Calculated properties

ordered Hg0.4Zn0.6S in P1, neutral Hg-on-S antisite defect (site 2 of 5), periodic cell with 30 atoms by DFT (PBEsol) => theoretical max. energy gap near E_F 0.466 eV, theoretical energy of the lowest unoccupied state relative to the highest occupied state 0.000 eV
GeSiO4 in Cmmm, neutral Si vacancy, 24-atom cell by r2SCAN meta-GGA => theoretical max. energy gap near E_F 3.778 eV, theoretical energy of the lowest unoccupied state relative to the highest occupied state 0.000 eV
scandium gallium aluminum nitride (ScGa2Al3N6) in C2/m by DFT (PBEsol) => theoretical max. energy gap near E_F 2.705 eV, theoretical energy of the lowest unoccupied state relative to the highest occupied state 2.705 eV
Ga7P4As3 in R3, In substituting for Ga (site 1 of 3), 1 in 14 by DFT (PBEsol) => theoretical max. energy gap near E_F 1.061 eV, theoretical energy of the lowest unoccupied state relative to the highest occupied state 1.061 eV
GeBi2Te4 in R-3m by HSEsol => theoretical max. energy gap near E_F 0.825 eV, theoretical energy of the lowest unoccupied state relative to the highest occupied state 0.825 eV [expt.: band gap 0.19 eV (trigonal)]
w-BN in P63mc by HSE06@PBE => theoretical max. energy gap near E_F 6.640 eV, theoretical energy of the lowest unoccupied state relative to the highest occupied state 6.640 eV [expt.: BN (phase not stated): band gap 6.4 eV (300 K, indirect)]
Pb3ZrTi2O9 in P4mm, neutral O vacancy (site 6 of 6), 30-atom cell by HSE06 hybrid DFT => theoretical max. energy gap near E_F 1.419 eV, theoretical energy of the lowest unoccupied state relative to the highest occupied state 0.753 eV
ordered Mg0.4Zn0.6Te in Cm, Zn-site In (site 3 of 3), on 1 of 9 sublattice sites by DFT-LDA => theoretical max. energy gap near E_F 0.925 eV, theoretical energy of the lowest unoccupied state relative to the highest occupied state 0.000 eV
MoSSe in Cm by GFN1-xTB (tight binding) (remark: doubtful: it relaxed to a cell whose proportions differ from the given one's by over 8%) => theoretical max. energy gap near E_F 0.833 eV, theoretical energy of the lowest unoccupied state relative to the highest occupied state 0.833 eV [expt.: MoSSe (P3m1): band gap 1.96 eV (film, 1 layer, 13 K, scanning tunnelling spectroscopy)]
ordered In0.25Ga0.75S in P3m1, neutral Ga vacancy (site 2 of 3), periodic cell with 32 atoms by r²SCAN+D3(BJ) => theoretical max. energy gap near E_F 1.020 eV, theoretical energy of the lowest unoccupied state relative to the highest occupied state 0.000 eV
InGaSc2N4 in P3m1 by B3LYP => theoretical max. energy gap near E_F 2.903 eV, theoretical energy of the lowest unoccupied state relative to the highest occupied state 2.903 eV
cubic BaF2 in Fm-3m by BLYP => theoretical max. energy gap near E_F 6.725 eV, theoretical energy of the lowest unoccupied state relative to the highest occupied state 6.725 eV [expt.: band gap 10.5 eV]